Crystal & Space group & Case & Theory & Remark & Result & experiment \\
\hline
AlCdRh4TiZn & P4/mmm & superlattice with a 3 + 3 repeat & r2SCAN meta-GGA & - & density of states within about 0.4 eV of the Fermi energy 0.260 states/eV per atom & - \\
CuInSSe & Pmm2 & superlattice with a 1 + 1 repeat & DFT (PBEsol) & - & bulk modulus B0 70 GPa & - \\
V2Cr2GaSnC2 & P3m1 & 1 + 1 superlattice & PET-OMat-S (machine-learned potential) & - & V/N 12.5 Å³/atom & - \\
NbMoS4 & R-3m & 2 + 2 superlattice & r²SCAN+D3(BJ) & - & V/N 18.8 Å³/atom & - \\
Co2CuO4Pt & P2/c & superlattice with a 2 + 2 repeat & r2SCAN meta-GGA & - & crystal density 9.089 g/cm3; average nearest-neighbour interatomic distance 1.906 Å; lattice constant a 6.073 Å; unit-cell edge length b 5.635 Å; length of lattice vector c 4.881 Å; β (conventional cell) 105.5 deg & - \\
ordered Mo0.5W0.5N2 & P-6m2 & superlattice with a 1 + 1 repeat & AK13 & - & mh* (harmonic average over directions) 0.451 m_0 & - \\
AgInSeTe & R3m & - & MS-PBEl & - & calculated electronic band gap 0.00 eV & - \\
Sb & I41/amd & - & DFT (PBEsol) & - & density of states within about 0.4 eV of the Fermi energy 0.541 states/eV per atom & - \\
Ni2Si2Zr & I4/mmm & - & r2SCAN meta-GGA & - & crystal density 6.486 g/cm3; average nearest-neighbour interatomic distance 2.381 Å; lattice constant a 3.752 Å; length of lattice vector c 9.629 Å; average distance d_avg from Zr to the 16 nearest atoms 2.974 Å & a = 3.75, c = 9.68 Å (diffraction) \\
ordered In0.5Ga0.5P & Cmmm & superlattice with a 3 + 3 repeat & DFT-LDA & - & calculated electronic band gap 0.98 eV & In0.5Ga0.5P (phase not stated): band gap 1.8 eV \\
BaCu2O2 & I4_1/amd & - & MS2 & doubtful: it includes the strain energy of another functional's geometry & formation energy -1.40 eV/atom & - \\
MnRh2V & P4/mmm & superlattice with a 1 + 1 repeat & PBEsol+SOC & not the ground state & magnetization M 0.84 μ_B/atom & - \\